DFT results

We ran AM05 on V2CuGa [P4/mmm] and found that its electronic density of states near the Fermi level (within about 0.2 eV) is 0.870 states/eV per atom and its average vF is 3.181 10⁵ m/s.

When HgMg2O3 [R-3m] is calculated with HSE06, the electron band mass is 0.38 m₀.

When Ag2AsS3 [Imm2] ((100) biaxial strain, ε = -1.5%) is calculated with PBEsol (remark: doubtful: the average over energy may be far from the value at the Fermi level itself, and can even change the other way), the electronic density of states near the Fermi level (within about 0.2 eV) is 0.499 states/eV per atom.

We ran PET-MAD-S 1.6 (machine-learned potential) on Cd5Mg2STe6 [R3m] ((0001) biaxial strain, ε = -1.2%) and found that its V/N is 32.7 A^3/atom.

We ran HSE06 on PtRhIrTi [Pmmm] ([100] axis strained uniaxially by +1.5%) and found that its electronic density of states near the Fermi level (within about 0.2 eV) is 0.305 states/eV per atom, its average vF is 7.036 10⁵ m/s, its E(ε) − E(0) is 3.615 meV atom⁻¹ and its axial stress under uniaxial loading (tensile positive) is 5.380 GPa.

We ran PBEsol on In3AlGa2P6 [C2/m] and found that its bulk modulus B is 92 GPa.

When rhombohedral CuScO2 is calculated with RPA@r2SCAN, the formation energy is -2.64 eV/atom.

We ran r2SCAN+SOC on GaCuPd4As [P4/mmm] and found that its formation energy is -0.42 eV/atom.

We ran r²SCAN on ordered Ge2.5Si0.5N4 [R-3m] (remark: doubtful) and found that its lattice thermal conductivity parallel to c (300 K) is 50.99 W/m·K.

When Ca2CdO3 [Immm] is calculated with PBEsol, the formation energy is -2.14 eV/atom.

We ran vdW-DF on Sn2OH2 [C2/m] and found that its electron band mass is 0.48 m₀.

When Zr5Ru [Cmmm] (on the lattice of Nb5Ru) is calculated with PBEsol, the electronic density of states near the Fermi level (within about 0.2 eV) is 0.989 states/eV per atom.

We ran r²SCAN on GaNi2Zn [Fm-3m] and found that its ρ_calc is 8.934 g/cm^3, its nearest-neighbor distance averaged over all atoms is 2.479 Å, its a-axis lattice constant is 5.726 Å and its Ni-site bond length averaged over the 8 nearest neighbours is 2.479 Å.

We ran PET-OMAD-S (machine-learned potential) on SiO2 [C222_1] (under an applied pressure of 6 GPa) and found that its V/N is 12.4 A^3/atom. In experiments on SiO2 (C2221) at ambient pressure, the volume is 15.08 Å³/atom (diffraction).

When AlInBeSe4 [I-4] is calculated with MACE-MPA-0 (machine-learned potential), the formation energy is -0.73 eV/atom.

We ran HSE06+D3 on BFCl2 [Cmcm] (at 3 GPa) and found that its calculated min. direct gap is 6.635 eV.